How well do first-principles methods describe TbB4 (P4/mbm)?

Lattice constant a
- calculated, r2SCAN+D3: 7.085 Å
- calculated, DFT-PBE: 7.117 Å
- calculated, optB86b-vdW: 7.103 Å
- calculated, B3LYP: 7.127 Å
- calculated, DFT-PBEsol: 7.073 Å
- calculated, DFT-HSE06: 7.092 Å
- calculated, DFT (LDA): 7.015 Å
- calculated, vdW-DF2: 7.175 Å
- calculated, r2SCAN+rVV10: 7.1 Å
- calculated, PBE0: 7.089 Å
- calculated, revPBE+D3: 7.046 Å
- calculated, PBE+D3: 7.063 Å
- calculated, AM05: 7.067 Å
- calculated, DFT-r2SCAN: 7.109 Å
- expt.: 7.119 Å (tetragonal)
- expt.: 7.118 Å (tetragonal)

Lattice constant c
- calculated, BLYP: 4.076 Å
- calculated, DFT-r2SCAN: 4.025 Å
- calculated, PBE0: 4.018 Å
- calculated, HSEsol: 3.994 Å
- calculated, DFT-PBEsol: 3.998 Å
- calculated, revPBE+D3: 3.99 Å
- calculated, B3LYP: 4.052 Å
- calculated, HSE06+D3: 3.976 Å
- calculated, DFT (LDA): 3.965 Å
- calculated, rev-vdW-DF2: 4.017 Å
- calculated, DFT-HSE06: 4.018 Å
- calculated, r2SCAN+D3: 4.008 Å
- calculated, DFT-PBE: 4.032 Å
- calculated, LAK: 4.043 Å
- expt.: 4.031 Å (ThB4 type, neutron powder diffraction)
- expt.: 4.029 Å (295 K, synchrotron powder XRD)
- expt.: 4.029 Å (tetragonal)

Volume
- calculated, vdW-DF2: 10.52 Å³/atom
- calculated, optB86b-vdW: 10.14 Å³/atom
- calculated, DFT-HSE06: 10.1 Å³/atom
- calculated, revPBE: 10.37 Å³/atom
- calculated, BEEF-vdW: 10.2 Å³/atom
- calculated, MS2: 10 Å³/atom
- calculated, DFT-r2SCAN: 10.17 Å³/atom
- calculated, DFT (LDA): 9.75 Å³/atom
- calculated, DFT-PBE: 10.21 Å³/atom
- calculated, rev-vdW-DF2: 10.11 Å³/atom
- calculated, DFT-PBEsol: 10 Å³/atom
- calculated, PBE0: 10.1 Å³/atom
- calculated, r2SCAN0: 10.09 Å³/atom
- calculated, HSE06+D3: 9.81 Å³/atom
- expt.: 10.25 Å³/atom (diffraction)
- expt.: 10.22 Å³/atom (diffraction)

Density
- calculated, DFT-r2SCAN: 6.6 g/cm³
- calculated, DFT-PBE: 6.57 g/cm³
- expt.: 6.58 g/cm³ (tetragonal, theoretical density)
- expt.: 6.5 g/cm³ (tetragonal)

Bulk modulus
- calculated, DFT-PBE: 180 GPa
- calculated, DFT (LDA): 198 GPa
- calculated, PBE0: 189 GPa
- calculated, r2SCAN+D4: 189 GPa
- calculated, vdW-DF-cx: 184 GPa
- calculated, r2SCAN+rVV10: 189 GPa
- calculated, HSE06+D3: 197 GPa
- calculated, DFT-r2SCAN: 186 GPa
- calculated, DFT-PBEsol: 188 GPa
- calculated, DFT-HSE06: 188 GPa
- calculated, B3LYP: 180 GPa
- calculated, AM05: 188 GPa
- calculated, PBE+D3: 188 GPa
- calculated, BLYP: 170 GPa
- expt.: 176.1 GPa (powder, 295 K, diamond-cell XRD to 10 GPa)